hexagonal Li1 Mg5 [P-62m, hexagonal] by PET-OMAD-S (machine-learned potential) -> volume 21.8 Å³/atom
Ta2Nb2W4BC3 [Cm] by PBEsol -> density of states within about 0.4 eV of the Fermi level 0.369 states/eV per atom, shear modulus (Hill average) 162.0 GPa, Young's modulus (Hill average) 407.9 GPa, highest zone-centre vibration of the computed cell 751.2 cm⁻¹, energy of mixing from TaNbW2C2 and TaNbW2B2 in the Pm structure -25.64 meV/atom, Poisson's ratio (Hill average) 0.259
monoclinic Hf5 S1 [C2/m, monoclinic] by PBEsol -> lowest optical phonon at the zone centre (negative if imaginary) -139.6 cm⁻¹
Ca6ZrSe8 [Fm-3m], -2.4% biaxial strain in the (111) plane by r2SCAN -> static dielectric constant 12.0
tetragonal Ag1 Li1 Si2 Sr1 [I-4m2, tetragonal], on the lattice of SrAgCuSi2 by r2SCAN+SOC -> calculated band gap 0.00 eV
tetragonal In1 Na1 S2 [I-42d, tetragonal] by PBEsol -> lowest optical phonon at the zone centre (negative if imaginary) 79.30 cm⁻¹, mean electronic relative permittivity 4.639, long-wavelength refractive index (mean over directions) 2.154
monoclinic Ag3 Ga1 La1 [Cm, monoclinic] by HSE06 -> density of states within about 0.2 eV of the Fermi level 0.356 states/eV per atom
monoclinic Ge6 Mo1 Si2 Ti2 W1 [C2, monoclinic] by HSE06 -> volume 14.9 Å³/atom
D019 Fe<sub>3</sub>Sn [P6<sub>3</sub>/mmc, hexagonal], +1% uniaxial strain along [1-100] by WC -> density of states within about 0.2 eV of the Fermi level 0.653 states/eV per atom, spin polarisation near the Fermi level -2.67 %, largest spin moment on one atom 2.373 μB; vs measured: unstrained Fe3Sn (P63/mmc): ordered moment 2.2 μB (for Fe, saturation magnetisation)
HfAuCu4 [F-43m] by PBEsol (remark: without LO-TO splitting) -> highest zone-center phonon frequency 346 cm-1
chalcopyrite CuBS<sub>2</sub> by PBEsol -> shear modulus (Hill average) 67.34 GPa, Young's modulus (Hill average) 171.8 GPa, elastic constant C11 191.1 GPa, elastic constant C12 98.71 GPa, elastic constant C13 97.31 GPa
monoclinic Cd2 Hg1 S1 Te2 [C2, monoclinic] by PBEsol -> formation energy -0.29 eV/atom
InGaAlN3 [P3m1], +2% uniaxial strain along [0001] by r2SCAN -> lattice constant a 3.250 Å, lattice constant c 8.243 Å, density 5.582 g/cm³, mean distance to the nearest neighbour 1.955 Å, shortest distance from In to its first shell of neighbours 2.095 Å, longest distance from In to its first shell of neighbours 2.214 Å
trigonal Nb1 S2 Se4 Sn2 [P3m1, trigonal] by HSE06 -> density of states within about 0.2 eV of the Fermi level 0.144 states/eV per atom
orthorhombic Ba1 Br6 Cd1 Sr1 [Imm2, orthorhombic] by r2SCAN -> hole mass (harmonic mean over directions) 1.126 m_e
YSc3P4 [Pm-3m] by HSE06 (remark: doubtful: it includes the strain energy of another functional's geometry) -> energy of mixing from ScP and YP in the Fm-3m structure 41.76 meV/atom
hexagonal In1 Se2 V1 [P-6m2, hexagonal] by LDA -> volume 20.2 Å³/atom
IrNiPb4 [P4/mmm] by HISS -> calculated band gap 0.00 eV
K2SrO2 [P-3m1] by PBEsol -> mean electron effective mass 0.31 m_e
Mn2FeSi [F-43m], on the lattice of Mn2FeGe by r2SCAN -> net magnetic moment 2.03 μB/atom
hexagonal Mn1 Pd5 [P-62m, hexagonal], +2.25% shear strain between [1-100] and [11-20] by vdW-DF2 (remark: not the ground state) -> net magnetic moment 0.85 μB/atom
MnPbO3 [R-3] by HSE06 (remark: doubtful: it relaxed to a cell whose proportions differ from the given one's by over 8%) -> volume 17.4 Å³/atom
rhombohedral C1 In1 Mo2 [R3m, rhombohedral] by r2SCAN -> phonon-limited resistivity at 300 K 23.8 μΩ cm
cubic Au1 In1 Sc1 [F-43m, cubic] by LDA -> density of states within about 0.2 eV of the Fermi level 1.145 states/eV per atom, mean Fermi velocity 2.610 10⁵ m/s, shear modulus (Hill average) 21.91 GPa, Young's modulus (Hill average) 61.49 GPa, elastic constant C11 138.2 GPa, elastic constant C12 89.80 GPa